Computed values

DFT (r2SCAN) predicts that cubic YbPd3B (#221) has a net moment of 0.00 μB/atom.
DFT-PBEsol gives IrGa3 (P42/mnm) a volume of 17.4 Å³/atom.
DFT (r2SCAN) gives monoclinic ZnBr3Cl (#11) an electronic permittivity by r2SCAN of 3.96.
DFT (r2SCAN) predicts that cubic Os4AlSi3 (#229) has a density of 14.19 g/cm³, an energy above competing phases of 17 meV/atom, a cohesive energy of 6.66 eV/atom and a states at Fermi level of 0.29 per eV per atom.
HSE06+D3 predicts that trigonal Bi3TeI7 (#156) has a volume of 38.9 Å³/atom.
hybrid DFT (HSE06) predicts that trigonal CaBAsO5 (#144) has a calculated least direct gap of 5.78 eV.
hybrid DFT (HSE06) predicts that TeSeO4 (Ima2) has a calculated least direct gap of 4.31 eV.
DFT (r2SCAN) gives triclinic MgP2H2F10 (#2) an energy of formation of -2.54 eV/atom.
DFT (r2SCAN) gives tetragonal LuPaO4 (#123) (temperature: 300) a lattice thermal conductivity in its best direction at 300 K by the Boltzmann equation in r2SCAN of 10.91 W/(m K), a lattice thermal conductivity in its worst direction at 300 K by the Boltzmann equation in r2SCAN of 9.29 W/(m K), a ratio of the best direction's lattice thermal conductivity to the worst's at 300 K by the Boltzmann equation in r2SCAN of 1.17, a mean lattice thermal conductivity with one isotope of each element at 300 K by the Boltzmann equation in r2SCAN of 10.38 W/(m K), a mean width of the phonons, as a share of their frequency, at 300 K by the Boltzmann equation in r2SCAN of 2.8 % and a share of the lattice thermal conductivity that is tunnelling between modes at 300 K by the Boltzmann equation in r2SCAN of 5 %.
DFT (r2SCAN) predicts that rhombohedral CuSbF6 (#148) has a calculated band gap of 0.00 eV.
DFT (r2SCAN) predicts that Na2C2O4 (Fddd) has a highest vibration at Γ, without the longitudinal shift of 1603 cm⁻¹, a strongest Raman line between 120 and 400 cm⁻¹ of 139 cm⁻¹, a scattering efficiency of the strongest Raman line between 120 and 400 cm⁻¹ of 61.0 10⁻⁹ per cm and steradian, a scattering efficiency of all the Raman lines between 120 and 400 cm⁻¹, longitudinal ones aside of 81.8 10⁻⁹ per cm and steradian and a share of the strongest Raman line between 120 and 400 cm⁻¹ in the spectrum's area of 46 %. In experiments on Na2C2O4 (P21/c), the highest zone-centre phonon is 1643 cm⁻¹ (Raman microprobe).
DFT (r2SCAN) predicts that orthorhombic ordered Sn0.5Si0.5O2 (#65) has a density of 5.92 g/cm³, an energy above competing phases of 212 meV/atom and a cohesive energy of 5.45 eV/atom.